Calculated properties

With DFT-HSE06, we obtain for a (111)-oriented CsZn2HP2O8 surface (space group Cmce, no. 64) (half a layer of Cs termination above 2 O, from the bulk band edges) an electron affinity of 1.39 eV.
Calculations on a (001)-oriented KTb2CuS4 surface (space group Cmcm, no. 63) (S termination above Tb, from the bulk band edges) with DFT-HSE06 (remark: 4f levels left out) yield an ionization potential of 5.70 eV.
With r2SCAN with HSE06 band edges, we obtain for Sc vacancy in cubic Sc2O3 (space group Ia-3) (site 8a at 0 0 0, in the growth that favours it most) a formation energy with Fermi level at valence band top (charge +2) of 4.59 eV, a formation energy with Fermi level at valence band top (charge +1) of 5.44 eV, a formation energy with Fermi level at valence band top (charge 0) of 6.58 eV, a formation energy with Fermi level at valence band top (charge -2) of 8.95 eV and a formation energy with Fermi level at valence band top (charge -3) of 10.66 eV.
With r2SCAN+rVV10, we obtain for a (103)-oriented chalcopyrite cadmium tin phosphide surface (space group I-42d, no. 122) (half a layer of P termination above Sn, P and Cd, from the bulk band edges) an electron affinity of 4.26 eV. Measurements on CdSnP2 (chalcopyrite, I-42d) find an electron affinity of 4.41 eV.
Calculations on H in an interstitial position (H(i)) in Sr3Ta6Si4O26 (space group P-62m, no. 189) (in the growth that favours it most) with r2SCAN with HSE06 band edges yield a formation energy with Fermi level at valence band top (charge +1) of -2.90 eV and a formation energy with Fermi level at valence band top (charge -1) of 5.72 eV.
Calculations on the H vacancy (VH) in C6H4Ag2N8 (space group Pna21, no. 33) (site 4a at 0.15 0.78 0.26) with DFT-HSE06 yield a transition level above valence band (+1/0) of 0.01 eV, a transition level below conduction band (+1/0) of 2.83 eV, a transition level above valence band (0/-1) of 1.33 eV and a transition level below conduction band (0/-1) of 1.52 eV.
Calculations on C incorporated on the As sublattice (CAs) in BaZnAsF (space group P4/nmm, no. 129) (in the growth that favours it most) with r2SCAN with HSE06 band edges (remark: further charges may be stable) yield a formation energy with Fermi level in mid gap of 2.96 eV.
With r2SCAN with HSE06 band edges, we obtain for Li incorporated on the Sr sublattice (LiSr) in strontium selenate (SrSeO4) (space group P21/c, no. 14) a transition level above valence band (0/-1) of 1.72 eV and a transition level below conduction band (0/-1) of 4.24 eV.
Calculations on Mg on Dy's site in RbDyS2 (space group R-3m) (in the growth that favours it most) with r2SCAN+rVV10 with HSE06 band edges yield a formation energy with Fermi level in mid gap of 0.35 eV.
Calculations on a (100)-oriented orthorhombic antimony selenide surface (Se termination above Sb, from the bulk band edges) with r2SCAN+rVV10 yield an ionization potential of 5.31 eV. As measured, it has an ionisation energy of 5.13 eV (orthorhombic, Pbnm setting, (100) face, XPS valence band edge and secondary electron cut-off).
Calculations on a N self-interstitial (N(i)) in gamma-tin nitride with r2SCAN with HSE06 band edges (remark: further charges may be stable) yield a transition level above valence band (+3/+2) of 0.77 eV, a transition level below conduction band (+3/+2) of 0.86 eV, a transition level above valence band (+2/+1) of 1.05 eV and a transition level below conduction band (+2/+1) of 0.58 eV.
With DFT-r2SCAN, we obtain for a random alloy of Mg0.5Zn0.5WO4 (space group P2/c) a mixing energy of -0.3 meV/atom, an interaction parameter of -0.007 eV per shared site, a density of 7.40 g/cm³ and a volume above Vegard's law of 0.0 %.
Calculations on Rb on K's site in RbKS (space group Pnma) (in the growth that favours it most) with r2SCAN+rVV10 with HSE06 band edges yield a formation energy with Fermi level in mid gap of 0.07 eV.
With r2SCAN+rVV10, we obtain for a (1-11)-oriented C16H12NiO12 surface (space group P-1, no. 2) (H2O (out of H2O2) termination above half a layer of H, O (out of H2O2) and H2O) a tensile surface stress averaged over directions of 0.2 N/m.
Calculations on a Zr self-interstitial (Zr(i)) in barium zirconate (BaZrO3) (space group I4/mcm, no. 140) (in the growth that favours it most) with r2SCAN with HSE06 band edges (remark: further charges may be stable) yield a formation energy with Fermi level at valence band top (charge -2) of 15.88 eV.
Calculations on a C–F defect pair (C(O)–F(i)) in α-quartz silica with DFT-HSE06 (remark: C_O–F_i(+3) can rearrange into a lower defect; C_O–F_i(+3) may not be converged; C_O–F_i can rearrange into a lower defect; the host may rearrange around C_O–F_i(+3); F_i(+1) can rearrange into a lower defect; F_i can rearrange into a lower defect) yield a binding energy (positive if they attract) (Fermi level at the valence band's top) of 4.30 eV.
Calculations on the neutral O vacancy (VO) in Ba3Lu2O6 (space group I4/mmm, no. 139) (site 4e at 0 0 0.3, O-rich) with DFT-r2SCAN yield a defect formation energy of 6.03 eV.
With r2SCAN+rVV10, we obtain for a (001)-oriented Sr3GaP3 surface (space group Cmce, no. 64) (Sr termination above 2 Sr) a surface energy of 0.59 J/m².
With DFT-r2SCAN, we obtain for a (110)-oriented Mn2SnS4 surface (space group Cmmm, no. 65) (half a layer of Mn termination above 2 S) an outer atoms move out from slab middle (Mn) of -0.60 Å.
Calculations on Hf and La on each other's sites in La3HfBi5 (space group P63/mcm) (charge: 0) with r2SCAN+rVV10 yield an energy to exchange two nearby atoms of 2.68 eV.
Calculations on S incorporated on the O sublattice (SO) in In3PO4 (space group P63, no. 173) (site 2b at 1/3 2/3 0.19) with r2SCAN with HSE06 band edges (remark: further charges may be stable) yield a zero phonon line (hole capture at charge -2) of 1.02 eV, a relaxation energy (hole capture at charge -2) of 0.28 eV, a mean phonon energy (hole capture at charge -2) of 18 meV, a classical barrier to nonradiative capture (hole capture at charge -2) of 0.48 eV, an emission peak if radiative (hole capture at charge -2) of 0.74 eV and an emission width at 300 K (hole capture at charge -2) of 0.29 eV.
Calculations on the Ba vacancy (VBa) in BaPr2Sc2O7 (space group P42/mnm, no. 136) with r2SCAN with HSE06 band edges (remark: further charges may be stable) yield a unpaired electrons (charge -1) of 1 and a unpaired electrons (charge -2) of 0.00.
With DFT-r2SCAN, we obtain for the (001) surface of ZnSiAsP (space group Cc) (ending in half a plane of AsP over ZnSi, from the bulk band edges) an ionization potential of 5.62 eV.
Calculations on Nb on Li's site in ilmenite-type LiNbO3 (space group R-3) with DD-RSH-CAM (remark: further charges may be stable) yield a transition level above valence band (+4/+3) of 4.21 eV, a transition level below conduction band (+4/+3) of 2.64 eV, a transition level above valence band (+3/+2) of 4.97 eV, a transition level below conduction band (+3/+2) of 1.88 eV, a transition level above valence band (+2/-2) of 5.35 eV and a transition level below conduction band (+2/-2) of 1.49 eV.
With DFT-HSE06, we obtain for a random solid solution of Hg0.743Cd0.257Te (space group F-43m, no. 216) a calculated band gap of 0.32 eV.
Calculations on the (0001) surface of TiAs (space group P63/mmc) (ending in half a plane of As over Ti) with DFT-r2SCAN yield a surface energy of 1.90 J/m².
Calculations on O incorporated on the N sublattice (ON) in MgB9N (space group R-3m, no. 166) with DFT-HSE06 yield a transition level above valence band (+1/0) of 2.34 eV and a transition level below conduction band (+1/0) of 0.03 eV.
With DFT-r2SCAN, we obtain for the (001) facet of strontium pyrophosphate (Sr2P2O7) (space group Pnma, no. 62) (O (out of 3 O) termination above P, O, 2 O (out of 3 O) and Sr, from the bulk band edges) an electron affinity of 2.79 eV.
With DFT-r2SCAN, we obtain for the neutral Ta vacancy (VTa) in titanite-type CaAlTaO5 (Ta-rich) a unrelaxed formation energy of 20.81 eV and a change of net moment of 1 μB.
With DFT-r2SCAN, we obtain for a random solid solution of Ag0.492Al0.508 (space group Fm-3m, no. 225) a mixing energy of -1.1 meV/atom, an interaction parameter of -0.004 eV per shared site, a density of 6.75 g/cm³ and a volume above Vegard's law of -0.9 %.
Calculations on the neutral In vacancy (VIn) in ordered InAs0.5P0.5 (space group I-42d, no. 122) (In-rich) with r2SCAN+rVV10 (remark: ends as As on In's site beside a vacancy of As) yield a unrelaxed formation energy of 4.60 eV and a change of net moment of 0.8 μB.
Calculations on a (001)-oriented Nb6MoMn surface (space group I4/mmm, no. 139) (2 Nb termination above MoMn and, on the other side, 2 Nb termination above 2 Nb and MoMn) with DFT-r2SCAN yield a mean surface energy of 2.84 J/m² and a mean tensile surface stress averaged over directions of 2.7 N/m.